crystal  symmetry  system  experimental value  theory  remark  result
LaScO3 (lanthanum scandium oxide)  R-3, no. 148  -  LaScO3 (Pnma): refractive index 2.11 (film, ellipsometry at 400 nm)  DFT-PBEsol  -  lowest optical phonon at the zone centre (negative if imaginary) 127.8 cm⁻¹; mean electronic relative permittivity 4.815; long-wavelength refractive index (mean over directions) 2.194; birefringence (extraordinary less ordinary index) -0.049
Li3ClI2  Imm2, no. 44  +1.5% biaxial strain in the (001) plane, other dimensions held  -  DFT-r2SCAN  without LO-TO splitting  highest zone-center phonon 341 cm-1
Ba5MgS6  C2/m  -  -  DFT-PBEsol  -  hole mass (harmonic mean over directions) 0.557 m_e; shear modulus (Hill average) 23.88 GPa; Young's modulus (Hill average) 61.32 GPa; Poisson's ratio (Hill average) 0.284; longitudinal speed of sound in a polycrystal 4.311 km/s
Sn2Cd2Se3Te  Pm  -  -  DFT-PBEsol  -  theoretical band gap 0.00 eV
B20 PtAl  P213  -  formation enthalpy -47.95 kcal/mol, or -1.04 eV/atom (298 K)  PET-OMat-S (machine-learned potential)  -  formation energy -1.05 eV/atom
Ru2O3  R-3c  -  -  DFT-PBEsol  doubtful: the cell is unstable against strain in DFT  elastic constant C11 135.1 GPa; elastic constant C12 456.7 GPa; elastic constant C13 251.2 GPa; elastic constant C33 296.1 GPa; elastic constant C44 115.1 GPa
Cu-Au-Sn compound Cu3AuSn2  P-3m1, no. 164  -  -  DFT-PBEsol  -  volume 16.2 Å³/atom
Ru-Pt-Al compound RuPt2Al4  R-3m, no. 166  -1% uniaxial strain along [0001]  -  PET-OMAD-S (machine-learned potential)  without LO-TO splitting  highest zone-center phonon 363 cm-1
Ca4GeS5  I4, no. 79  at 2 GPa  -  DFT-r2SCAN  -  lattice constant a 8.866 Å; lattice constant c 5.620 Å; density 2.956 g/cm³; mean distance to the nearest neighbour 2.713 Å; mean distance from the Ca site to its 6 nearest neighbours 2.812 Å
CaRhGeSi2  I4mm  -  -  AM05  -  theoretical band gap 0.00 eV
Cu2MnSiSe4  Fmm2, no. 42  -  -  DFT-PBEsol  -  volume 21.0 Å³/atom
Ta3Te4  P63/m  -  -  DFT-PBEsol  -  volume 25.1 Å³/atom
ZrTi2InC (zirconium titanium indium carbide)  P4/mmm, no. 123  -  -  DFT-PBEsol  -  resistivity times mean free path, ρλ (in the basal plane) 17.67 10⁻¹⁶ Ω m²; resistivity times mean free path, ρλ (along c) 13.93 10⁻¹⁶ Ω m²; Poisson's ratio (Hill average) 0.256; longitudinal speed of sound in a polycrystal 6.477 km/s; transverse speed of sound in a polycrystal 3.709 km/s; elastic Debye temperature 485.9 K
Ga3BP4  R3m, no. 160  -  -  PET-OMat-S (machine-learned potential)  -  shear modulus (Hill average) 56.16 GPa; Young's modulus (Hill average) 138.7 GPa; elastic constant C11 161.2 GPa; elastic constant C12 49.89 GPa; elastic constant C13 39.90 GPa; elastic constant C33 206.6 GPa
Hf2Zr3N4 (hafnium zirconium nitride)  P-3m1, no. 164  -  -  r²SCAN+SOC  -  density of states within about 0.2 eV of the Fermi level 0.426 states/eV per atom
Li2O (lithium oxide)  Pnma, no. 62  -0.5% uniaxial strain along [010]  unstrained Li2O (antifluorite, Fm-3m): highest zone-centre phonon 520 cm⁻¹ (powder, Raman spectroscopy)  DFT-PBEsol  without LO-TO splitting  highest zone-center phonon 670 cm-1
hexagonal Co3N  -  -1.5% biaxial strain in the (11-20) plane  -  DFT-HSE06  -  magnetic moment 1.00 μB/atom
Pb2Zn2STe2Se  Pm, no. 6  -  -  DFT (LDA)  -  electron effective mass 0.23 m_e
Nb-Ni-Cu compound NbNiCu2  P4mm, no. 99  -  -  MACE-MPA-0 (machine-learned potential)  doubtful: it relaxed to a cell whose proportions differ from the given one's by over 8%; without LO-TO splitting  highest zone-center phonon 226 cm-1
AlIn3Sn2S2 (aluminum indium tin sulfide)  C2, no. 5  -  -  DFT-r2SCAN  -  formation energy -0.34 eV/atom
ZrReS2Te2  P3m1, no. 156  -  -  DFT-r2SCAN  -  density of states within about 0.2 eV of the Fermi level 0.505 states/eV per atom
Ru-Ir compound Ru7Ir  Cmm2, no. 35  -  -  LAK  -  density of states within about 0.2 eV of the Fermi level 0.750 states/eV per atom
HfSc5Ru4Ga2  I4/mmm  -  -  OFR2  -  formation energy -0.68 eV/atom
Sr2CaSb2 (strontium calcium antimonide)  Cmc21, no. 36  -  -  r²SCAN+rVV10  -  electron effective mass 0.35 m_e